When cubic GaAs (+0.8% axial strain in the [110] direction) is calculated with LDA (remark: without LO-TO splitting), the highest phonon wavenumber at q = 0 (without LO–TO splitting) is 272 cm^-1. In experiments on unstrained GaAs (F-43m), the highest zone-centre phonon is 267.5 cm⁻¹ (zone-centre TO phonon).

When LiBr [P63/mmc] (-1% biaxial strain in the (10-10) plane) is calculated with PBE, the cell volume per atom is 20.5 Å3/atom. As measured, unstrained LiBr (Fm-3m) has a volume of 20.81 Å³/atom (diffraction).

When LiAlZr2O6 [P4/mmm] is calculated with SevenNet-0 (machine-learned potential), the cell volume per atom is 13.6 Å3/atom.

We ran PBE on Li2HfO3 [C2/m] (+2% biaxial strain in the (001) plane) and found that its strain-induced change in total energy is 8.308 meV/atom and its avg. in-plane stress (+ = tension) is 5.813 GPa.

We ran r2SCAN on tetragonal Br₂CaCsI [P4/mmm] and found that its directional harmonic mean hole mass ⟨1/m<sub>h</sub>*⟩⁻¹ is 1.204 m_e.

When 1T-SnSSe is calculated with HSE06@PBE, the theoretical lowest direct bandgap is 2.004 eV.

We ran PBE on Ag<sub>2</sub>PdBr<sub>4</sub> [#123] (cell parameters taken from K<sub>2</sub>PdBr<sub>4</sub>) (remark: doubtful) and found that its directional harmonic mean hole mass ⟨1/m<sub>h</sub>*⟩⁻¹ is 2.691 m_e.

We ran vdW-DF-cx on Y<sub>3</sub>GaN<sub>4</sub> [#166] and found that its E<sub>f</sub> is -1.69 eV/atom.

We ran PBE on R8 Si and found that its bulk modulus is 80 GPa. Experiment gives it a bulk modulus of 108 GPa (Si-XII (r8), pressure derivative fixed at 5, compression).

When RuFe<sub>2</sub>Ni [#123] (pressure: 20 GPa) is calculated with LDA, the total magnetic moment per atom is 1.08 μB/atom.

We ran SCAN on KI [Fm-3m] (at 6 GPa) and found that its cell volume per atom is 34.3 Å3/atom. In the lab, KI (Fm-3m) at ambient pressure shows a volume of 43.78 Å³/atom (diffraction).

We ran r2SCAN on ScCdSi [#187] and found that its bulk modulus is 81 GPa.

We ran rSCAN on ZrS<sub>2</sub> [#225] (remark: doubtful: it includes the strain energy of another functional's geometry) and found that its E − E(P42/nmc) is 64.79 meV/atom.

We ran PBE on VO<sub>2</sub> [#26] (+3% isotropic strain within the (001) plane) (remark: not the ground state) and found that its N(E) within ~0.4 eV of E<sub>F</sub> is 0.610 states/eV per atom, its maximum local spin moment is 0.698 Bohr magnetons, its strain-induced change in total energy is 17.94 meV/atom and its avg. in-plane stress (+ = tension) is 9.124 GPa.

When Mg<sub>3</sub>CdZn<sub>4</sub>O<sub>8</sub> [#6] is calculated with SevenNet-0+D3(BJ) (machine-learned potential), the Hill shear modulus is 37.33 GPa and the Young's modulus E in the Hill approximation is 101.9 GPa.

When a 2D sheet of In<sub>2</sub>Ga<sub>2</sub>Se<sub>3</sub>Te (strained +0.75% along both in-plane axes) is calculated with HSE06@PBE (remark: doubtful), the electron affinity (EA) is 3.89 eV.

We ran PET-OMat-S (machine-learned potential) on Ag3In3N2Bi2 [P4mm] and found that its elastic constant C<sub>11</sub> is 21.77 GPa, its elastic constant C<sub>12</sub> is 94.90 GPa, its elastic constant C<sub>13</sub> is 41.39 GPa, its elastic constant C<sub>33</sub> is 47.49 GPa and its elastic constant C<sub>44</sub> is 9.94 GPa.

We ran PBE on Hf<sub>3</sub>SnO<sub>8</sub> [#215] and found that its wavenumber of the lowest-lying optical phonon at the Brillouin zone centre (negative if imaginary) is 105.4 cm^-1, its average electronic part of the relative permittivity is 5.105, its isotropically averaged refractive index n(λ → ∞) is 2.260 and its linear birefringence (e-ray index minus o-ray index) is 0.000.

When rock salt BaSe [#225] is calculated with PBE, the bulk modulus is 36 GPa. Experimentally, BaSe (Fm-3m) has a bulk modulus of 36 GPa (NaCl type, mean cation polyhedral modulus, equals crystal's by symmetry).

We ran PET-OMat-S (machine-learned potential) on NiSi [#194] (initially wurtzite) and found that its E<sub>f</sub> is -0.04 eV/atom. Experimentally, NiSi (Pnma) has a formation enthalpy of -86.3 kJ/mol, or -0.447 eV/atom.

When a 2D sheet of SbOBr (cell parameters taken from VOBr) is calculated with PBE, the IP is 6.14 eV.

When ordered InP<sub>0.4</sub>Sb<sub>0.6</sub> [#160] is calculated with PBE, the E<sub>f</sub> is -0.11 eV/atom.

We ran PBE on InGa<sub>3</sub>As<sub>2</sub>Sb<sub>2</sub> [#6] and found that its E<sub>f</sub> is -0.17 eV/atom.

We ran HSE06@PBE on GaAlO<sub>3</sub> [#161] and found that its theoretical VBM–CBM gap is 6.00 eV. When GaAlO3 (alloy, R-3c) is measured, the band gap is 6.45 eV (film, XPS energy-loss onset).